Simulation summary

formula & space group & case & method & remark & result & observed \\
\hline
BeZn3S2Se2 & Pm & - & rSCAN & doubtful: it includes the strain energy of another functional's geometry & formation energy -0.90 eV/atom & - \\
tetragonal CdHgTe$_{2}$ & #115 & 2 + 2 superlattice & Stillinger-Weber (force field) & - & volume 33.8 Å³/atom & - \\
tetragonal Ag$_{2}$ZnIn & #119 & - & MACE-MPA-0 (machine-learned potential) & - & volume 18.5 Å³/atom & - \\
orthorhombic Ti$_{2}$TaPd$_{3}$Ge$_{3}$ & #38 & - & LDA & - & formation energy -0.66 eV/atom & - \\
tetragonal PdAuMg & #107 & - & HSE06 & - & computed band gap 0.00 eV & - \\
rhombohedral Zr$_{2}$VCr & #166 & - & r2SCAN & doubtful & bulk modulus 92 GPa & - \\
trigonal BaLaPd$_{2}$Sb$_{2}$ & #164 & - & PBEsol & - & lattice constant a 4.561 Å; lattice constant c 8.944 Å; density 7.549 g/cm³; mean distance to the nearest neighbour 2.901 Å & - \\
tetragonal Mn$_{4}$GaC & #97 & - & MS-B86bl & not the ground state; doubtful & volume 10.0 Å³/atom & - \\
rhombohedral KNaBa$_{2}$Br$_{6}$ & #146 & - & evGW@r2SCAN & - & computed band gap 7.61 eV & - \\
2H-AlP & - & at 2 GPa & r2SCAN & - & lattice constant a 3.835 Å; lattice constant c 6.303 Å; density 2.398 g/cm³; mean distance to the nearest neighbour 2.351 Å; shortest distance from Al to its first shell of neighbours 2.351 Å; longest distance from Al to its first shell of neighbours 2.360 Å & AlP (cubic, F-43m) at ambient pressure: density 2.4 g/cm³ (300 K) \\
Al4S4TeSe & Cm & -4.5% biaxial strain in the (100) plane, other dimensions held & r2SCAN+D3(BJ) & - & computed smallest direct gap 1.326 eV & - \\
hexagonal PbTe & #194 & -1.6% uniaxial strain along [11-20] & r2SCAN & - & volume 35.2 Å³/atom & unstrained PbTe (Fm-3m): volume 33.90 Å³/atom (diffraction) \\
tetragonal SrMgPt$_{2}$Sn & #119 & - & PET-MAD-S 1.6 (machine-learned potential) & - & elastic constant C44 33.04 GPa; Poisson's ratio (Hill average) 0.339; longitudinal speed of sound in a polycrystal 3.638 km/s; transverse speed of sound in a polycrystal 1.794 km/s; elastic Debye temperature 213.1 K & - \\
monoclinic La$_{4}$S$_{2}$TeSeH$_{4}$ & #12 & +1.5% biaxial strain in the (010) plane & r2SCAN & - & computed band gap 2.32 eV & - \\
monoclinic AgGaSe$_{2}$O$_{8}$ & #12 & - & MACE-MPA-0 (machine-learned potential) & - & volume 15.1 Å³/atom & - \\
tetragonal VCu & #123 & - & optB86b-vdW & - & mean Fermi velocity 3.972 10⁵ m/s & - \\
hexagonal LaRhP & #187 & - & r2SCAN & - & volume 20.7 Å³/atom & - \\
tetragonal Zr$_{4}$PdAu & #123 & - & SOGGA & - & volume 19.8 Å³/atom & - \\
trigonal Zn$_{2}$SeTe & #156 & - & r2SCAN & without LO-TO splitting & highest zone-center phonon 231 cm-1 & - \\
rhombohedral Y$_{5}$N$_{4}$ & #166 & - & r2SCAN+D3(BJ) & - & formation energy -1.81 eV/atom & - \\
α-B & #166 & - & r2SCAN & - & volume 7.2 Å³/atom & volume 7.32 Å³/atom (diffraction) \\
BaYAgS2Se & Cmcm & - & PBEsol & without LO-TO splitting & highest zone-center phonon 273 cm-1 & - \\
In5C3N & P63mc & - & PBEsol & - & lowest optical phonon at the zone centre (negative if imaginary) 31.42 cm⁻¹ & - \\
tetragonal Sr$_{2}$RuAgN & #123 & - & r2SCAN & doubtful & resistivity at 300 K 9.8 μΩ cm & - \\